Computed values

With r2SCAN+D3(BJ), we obtain for C<sub>10</sub>H<sub>34</sub>N<sub>4</sub>Rb<sub>2</sub>O<sub>22</sub>P<sub>4</sub> (P-1, #2) (remark: doubtful) an effective mass of electrons of 6.63 m_e.
With HSE06, we obtain for the magnesium zinc sulfide Mg<sub>2</sub>Zn<sub>5</sub>S<sub>7</sub> (R3m, #160) an E<sub>form</sub> of -1.1 eV/atom.
Calculations on Rb<sub>2</sub>GeBr<sub>2</sub>I<sub>2</sub> (I4/mmm, #139) (+2% isotropic strain within the (001) plane) with HSE06 yield a calculated bandgap energy of 1.9 eV.
Calculations on Nb3VTe8 (P-6m2) with PBEsol yield a net magnetic moment μ of 0.1 Bohr magnetons per atom.
With B3PW91, we obtain for HfSi<sub>5</sub>N<sub>8</sub> (I-4, #82) (+1% isotropic strain within the (001) plane) a calculated bandgap energy of 5.1 eV.
With PET-OMat-S (machine-learned potential), we obtain for the scandium indium carbide ScIn<sub>3</sub>C<sub>3</sub> (P6<sub>3</sub>/mmc, #194) an E<sub>form</sub> of 0.5 eV/atom.
With LDA, we obtain for Ba2Zr2S5 (P4/mmm) a calculated bandgap energy of 0.0 eV.
With r2SCAN, we obtain for intermetallic PtCu<sub>3</sub> (P4/nmm, #129) (+1.2% isotropic strain within the (001) plane) an a-axis length of 2.756 Å, a c of 13.21 Å, a crystallographic density D<sub>x</sub> of 12.77 g/cm3, an average nearest-neighbor distance of 2.513 Å, a minimum first-shell coordination distance d<sub>min</sub> of Pt of 2.617 Å and a maximum first-shell Pt–neighbour separation r<sub>max</sub> of 2.826 Å.
Measurements on unstrained SnS2 (P-3m1) find a smallest direct gap of 2.88 eV (optical measurement). With r2SCAN0, we obtain for 2H-tin disulfide ([1-100]–[11-20] shear strain: +3.6%) a calculated minimum direct energy gap of 3.710 eV.
With PET-OMat-S (machine-learned potential), we obtain for the strontium manganese nickel germanide SrMnNiGe<sub>2</sub> (C2, #5) an isotropic aggregate V<sub>S</sub> of 2.352 km/s and a Debye temperature from elastic constants of 292.3 K.
With HISS, we obtain for Ta2CrOs (P4/mmm) a C<sub>13</sub> of 155.2 GPa, a C<sub>33</sub> of 571.9 GPa, a C<sub>44</sub> of 112.4 GPa, a Poisson's ratio ν<sub>H</sub> in the Hill approximation of 0.281, a speed of sound (longitudinal, polycrystalline) of 5.455 km/s and an isotropic aggregate V<sub>S</sub> of 3.008 km/s.
With OFR2, we obtain for CdGaSbS (R3m, #160) (remark: doubtful: the gap is so narrow that the bands may be inverted) a direction-averaged hole mass m<sub>h</sub> (harmonic mean) of 0.093 m_e.
With PBEsol, we obtain for MnCo2Zn3 (Cmmm) (+1% biaxial strain in the (001) plane) a cell volume per atom of 12 Å³/atom.
Calculations on AlAu<sub>2</sub>Ga<sub>4</sub>InLa<sub>2</sub> (Pmm2) with r2SCAN yield a Debye temperature from elastic constants of 271.0 K.
Calculations on intermetallic Be<sub>2</sub>Hf (P6/mmm, #191) (+0.75% uniaxial strain parallel to [11-20]) with PBEsol yield a DOS within ~0.2 eV of E<sub>F</sub> of 0.547 states/eV per atom, a mean Fermi velocity ⟨v<sub>F</sub>⟩ of 4.823 10⁵ m/s, an E<sub>strain</sub> of 0.482 meV atom⁻¹ and a tension-positive uniaxial stress of 1.708 GPa.
Calculations on the strontium nickel copper silicide SrNiCuSi (P6<sub>3</sub>mc, #186) (+1.6% uniaxial strain parallel to [11-20]) with MACE-MPA-0 (machine-learned potential) yield an E<sub>strain</sub> of 2.189 meV atom⁻¹ and a tension-positive uniaxial stress of 2.254 GPa.
Calculations on L21 TiCu<sub>2</sub>Al with LDA yield an E<sub>form</sub> of -0.3 eV/atom.
With r2SCAN, we obtain for Cs2PbHfSe4 (P2/m) an effective mass of electrons of 0.55 m_e.
With PET-OMat-S (machine-learned potential), we obtain for Zn<sub>6</sub>STe<sub>5</sub> (P3m1, #156) a minimum optical phonon frequency ω<sub>min</sub> at the Γ point (imaginary modes negative) of 24.88 cm⁻¹.
Calculations on the tantalum titanium oxide TaTi<sub>2</sub>O<sub>6</sub> (P-31m, #162) (P-31m configuration, 33% heteroatomic pairs) with r2SCAN yield an E<sub>form</sub> of -3.1 eV/atom.
Calculations on Cd<sub>3</sub>Hg<sub>2</sub>S<sub>4</sub>Te (Imm2, #44) with r2SCAN yield a calculated minimum direct energy gap of 0.264 eV.
Calculations on intermetallic SrIrRu (Imma, #74) with SevenNet-0 (machine-learned potential) yield a bulk modulus of 134 GPa.
Calculations on intermetallic Hf<sub>5</sub>TaAg<sub>2</sub> (P-4m2, #115) with r2SCAN+SOC yield a DOS within ~0.2 eV of E<sub>F</sub> of 0.873 states/eV per atom.
Calculations on MoSiGe (P3<sub>2</sub>12, #153) with HSE06 yield a calculated minimum direct energy gap of 0.966 eV.